zincblende indium monoantimonide (F4̄3m) (+2% uniaxial strain along [001], other dimensions held) was studied in PBE+D3(BJ), where its energy relative to the unstrained cell equals 2.477 meV/atom and its uniaxial stress, positive in tension equals 1.149 GPa.
CdPb₃Se₄ (C2/m) (-1.5% biaxial strain in the (100) plane) was studied in rSCAN, where its calculated smallest direct gap equals 1.061 eV.
In the lab, SrRuO3 (Pnma) shows an ordered moment of 1.4 μB (for Ru, neutron powder diffraction). Within PW91, cubic perovskite monostrontium ruthenate (remark: not the ground state) is found to have a density of states within about 0.2 eV of the Fermi level of 0.437 states/eV per atom, a spin polarisation near the Fermi level of -5.74 % and a largest spin moment on one atom of 1.215 μB.
Within WC, Zr2Al (I4/mcm) (+1% biaxial strain in the (001) plane) is found to have a density of states within about 0.2 eV of the Fermi level of 1.157 states/eV per atom.
Within PET-OMat-S (machine-learned potential), ClCsI₂Pb (Pmmm) is found to have a volume of 45.7 Å³/atom.
Within PBEsol, Cd₆HgPbSe₈ (Pm) (+1% biaxial strain in the (001) plane) is found to have a longest distance from Se to its first shell of neighbours of 2.896 Å and a strain normal to the (001) plane of -1.035 %.
Within r2SCAN, ordered SrHf₀.₅Zr₀.₅O₃ (I4/m) (+1.6% biaxial strain in the (001) plane, other dimensions held) is found to have a mean electron mass of 0.65 m_e.
Within optB88-vdW, AgBiO2 (R-3m) is found to have a calculated smallest direct gap of 2.044 eV.
Al₂As₃In (P3m1) was studied in MACE-MPA-0 (machine-learned potential), where its volume equals 25.2 Å³/atom.
Within SCAN, GeBiSbS4 (I-4m2) (remark: doubtful: it includes the strain energy of another functional's geometry) is found to have an energy of formation of -0.16 eV/atom.
W2CrO9 (Cmmm) was studied in PBEsol, where its density of states within about 0.4 eV of the Fermi level equals 0.236 states/eV per atom.
Within PBE+D3(BJ), ordered InSe₀.₂₅S₀.₇₅ (P1) is found to have a transverse speed of sound in a polycrystal of 1.891 km/s and an elastic Debye temperature of 217.4 K.
LiAlPCl (R3m) was studied in PBEsol+SOC, where its density of states within about 0.2 eV of the Fermi level equals 0.385 states/eV per atom and its mean Fermi velocity equals 2.373 10⁵ m/s.
O₆RuSn₂Ta (Fm3̄m) was studied in PBEsol, where its lattice constant a equals 7.931 Å, its density equals 8.193 g/cm³ and its mean distance to the nearest neighbour equals 2.145 Å.
Within PBEsol, VMn (Pm-3m) is found to have an elastic Debye temperature of 602.3 K.
Experiment gives Li3Ni2O6Sb (C2/m) an ordered moment of 1.62 μB (for Ni, at a low temperature, by neutron diffraction, on a powder). Within PBE, Li₃Ni₂O₆Sb (C2/m) (C2/m order with 67% unlike pairs) is found to have a largest spin moment on one atom of 1.541 μB.
Within PBEsol, NiPd₂RuSi₂ (P3m1) is found to have an energy of formation of -0.47 eV/atom.
In3GaSb4 (Amm2) was studied in PBE, where its volume equals 35.3 Å³/atom.
Within MACE-MPA-0 (machine-learned potential), LaLuO3 (P3m1) (remark: without LO-TO splitting) is found to have a top optical phonon of 504 cm-1.
When BiFeO3 (R3c) is measured, the ordered moment is 3.9 μB (for Fe, give or take 0.2, including the spin that spreads onto neighbouring oxygen, at 5 K, by inelastic neutron scattering, on a single crystal). tetragonal bismuth iron oxide (at 1 GPa) was studied in r2SCAN, where its largest spin moment on one atom equals 3.931 μB.
Within MACE-MPA-0 (machine-learned potential), CuHgSTe (P3m1) is found to have an energy of formation of -0.12 eV/atom.
GePb₄Se₃Te₂ (Cm) (on the lattice of Pb4SnSe3Te2) was studied in r2SCAN, where its mean electron mass equals 0.24 m_e.
Within SCAN, θ-aluminium oxide is found to have a mean electron mass of 0.39 m_e.
Within GFN1-xTB (tight binding), S₆Se₂SnW₃ (Pm) is found to have a density of states within about 0.4 eV of the Fermi level of 0.175 states/eV per atom.